Calculated properties

r²SCAN predicts that orthorhombic LuTaN2O (Pmc2_1, No. 26) (using the LaTaN2O cell parameters) (remark: without LO-TO splitting) has a highest-frequency Γ mode without LO–TO splitting of 920 cm-1. LDA predicts that 1T-VSe2 (biaxially strained by +0.8% in the (0001) plane) (remark: without LO-TO splitting) has a highest-frequency Γ mode without LO–TO splitting of 356 cm-1. GGA-PBEsol gives orthorhombic La2O3 (Pnma, No. 62) (remark: without LO-TO splitting) a highest-frequency Γ mode without LO–TO splitting of 529 cm-1. Experiment gives La2O3 (P-3m1) a highest zone-centre phonon of 408 cm⁻¹ (single crystal, Raman spectroscopy). GGA-PBEsol gives cristobalite-type AlPO4 (I-4, No. 82) (remark: without LO-TO splitting) a highest-frequency Γ mode without LO–TO splitting of 1093 cm-1. MACE-MPA-0 (machine-learned potential) gives Ni5Cu (P4/mmm) (remark: without LO-TO splitting) a highest-frequency Γ mode without LO–TO splitting of 268 cm-1. r2SCAN+D3(BJ) gives rhombohedral CaMgPCl (R-3m, No. 166) (remark: without LO-TO splitting) a highest-frequency Γ mode without LO–TO splitting of 356 cm-1. SevenNet-l3i5 (machine-learned potential) gives Pb4SSeTe2 (R3m) (at 3 GPa) (remark: without LO-TO splitting) a highest-frequency Γ mode without LO–TO splitting of 199 cm-1. r2SCAN+D3(BJ) gives monoclinic TiSn3Se8 (P2/m, No. 10) (remark: without LO-TO splitting) a highest-frequency Γ mode without LO–TO splitting of 276 cm-1. GFN1-xTB (tight binding) gives monoclinic B4NPAs2 (Pm, No. 6) (remark: without LO-TO splitting) a highest-frequency Γ mode without LO–TO splitting of 843 cm-1. r²SCAN gives tetragonal Ag3BiTe4 (I-42m, No. 121) (remark: without LO-TO splitting) a highest-frequency Γ mode without LO–TO splitting of 139 cm-1. GFN1-xTB (tight binding) gives GaN (+3% biaxial (10-10) strain at constant perpendicular cell length) (remark: without LO-TO splitting) a highest-frequency Γ mode without LO–TO splitting of 417 cm-1. Experimentally, unstrained GaN (P63mc) has a highest zone-centre phonon of 692 cm⁻¹ (300 K, inelastic x-ray scattering). GGA-PBEsol gives monoclinic Mg2Hg4Se5S (Cm, No. 8) (biaxially strained by -0.75% in the (100) plane) (remark: without LO-TO splitting) a highest-frequency Γ mode without LO–TO splitting of 341 cm-1.